DFT results

compound & symmetry & system & theory & remark & result & experiment \\
\hline
GeSi3 & Fmm2 & -1.5% uniaxial strain along [001] & GFN1-xTB (tight binding) & without LO-TO splitting & top optical phonon 447 cm-1 & Si0.75Ge0.25 (diamond-type random alloy, Fd-3m): highest zone-centre phonon = 502 cm⁻¹ (film, 300 K, Raman scattering) \\
In2Ga5P7 & R3m, no. 160 & (0001) plane strained biaxially by +0.75% & PBE & - & calculated band gap 0.75 eV & - \\